| compound | space group | system | method | remark | highest phonon wavenumber at q = 0 (without LO–TO splitting) [cm-1] | expt. |
|---|---|---|---|---|---|---|
| MoB2 | P63/mmc | - | PET-OMAD-S (machine-learned potential) | without LO-TO splitting | 751 | - |
| alpha-Ti | - | at p = 15 GPa | GFN1-xTB (tight binding) | without LO-TO splitting | 337 | - |
| B1 HfC | - | at p = 12 GPa | PBE | without LO-TO splitting | 469 | - |
| Hf2VN3 | P-3m1 | - | PET-OMAD-S (machine-learned potential) | without LO-TO splitting | 577 | - |
| MgZnSe2 | P3m1 | - | LDA | without LO-TO splitting | 301 | - |
| HgTe | F-43m | at p = 2 GPa | PBEsol | without LO-TO splitting | 121 | HgTe (zinc blende, F-43m): highest zone-centre phonon = 116 cm⁻¹ (film, 1.5 K, resonant Raman scattering) |
| NaCl-type CaSe | - | - | PBEsol | without LO-TO splitting | 182 | highest zone-centre phonon = 168 cm⁻¹ (single crystal, infrared reflection) |
| Pt2Si | I4/mmm | -3% biaxial strain in the (001) plane | PBEsol | without LO-TO splitting | 363 | - |
| AgCuSn2 | P-3m1 | - | MACE-MPA-0 (machine-learned potential) | without LO-TO splitting | 164 | - |
| ordered Hf0.5Ti0.5C | I41/amd | - | r2SCAN | without LO-TO splitting | 635 | - |
| hexagonal diamond Si | P63/mmc | - | PET-OMAD-S (machine-learned potential) | without LO-TO splitting | 500 | highest zone-centre phonon = 516 cm⁻¹ (4-layer polytype, powder, Raman at room temperature) |
| antifluorite Mg2Sn | Fm-3m | +2% biaxial strain in the (001) plane, other dimensions held | PBEsol | without LO-TO splitting | 212 | unstrained Mg2Sn (antifluorite, Fm-3m): highest zone-centre phonon = 221 cm⁻¹ (ceramic, 300 K, Raman spectroscopy) |
| rock salt NaCl | Fm-3m | ε_biax = -1.5% in the (001) plane | PBEsol | doubtful; without LO-TO splitting | 193 | NaCl (Fm-3m): highest zone-centre phonon = 164 cm⁻¹ (film, far-infrared transmission) |
| rock-salt LiBr | Fm-3m | at 10 GPa | PET-OMAD-S (machine-learned potential) | without LO-TO splitting | 298 | LiBr (Fm-3m): highest zone-centre phonon = 171 cm⁻¹ (film, 295 K, far-infrared transmission minimum) |
| rock salt AgBr | - | - | PBEsol | without LO-TO splitting | 87 | highest zone-centre phonon = 85 cm⁻¹ (25 K, far-infrared reflection) |
| MoSi2-type Ti2Pd | I4/mmm | ε_biax = -0.75% in the (001) plane | MACE-MPA-0 (machine-learned potential) | without LO-TO splitting | 324 | - |
| Heusler LiAg2Sn | - | - | PET-OMat-S (machine-learned potential) | without LO-TO splitting | 256 | - |
| TiAl2 | Cmcm | - | PBEsol | without LO-TO splitting | 346 | - |
| Zn2SSe | P3m1 | -0.8% biaxial strain in the (0001) plane | SevenNet-0 (machine-learned potential) | without LO-TO splitting | 263 | - |
| SbBN2 | P-4m2 | - | PBEsol | without LO-TO splitting | 802 | - |
| TaMo2 | I4/mmm | - | PET-OMAD-S (machine-learned potential) | without LO-TO splitting | 266 | - |
| Cu2O | Pn-3m | ε_[001] = +1.5%, uniaxial | rigid-ion Morse (force field) | without LO-TO splitting | 716 | unstrained Cu2O (cuprite, Pn-3m): highest zone-centre phonon = 605 cm⁻¹ (single crystal, infrared reflectance with Kramers-Kronig transformation) |
| GaAl2N3 | P3m1 | - | PBEsol | without LO-TO splitting | 773 | - |
| rhombohedral GeTe | - | ε_biax = +3% in the (11-20) plane | PBEsol | without LO-TO splitting | 134 | unstrained GeTe (rhombohedral, R3m): highest zone-centre phonon = 122 cm⁻¹ (A1 mode, Raman) |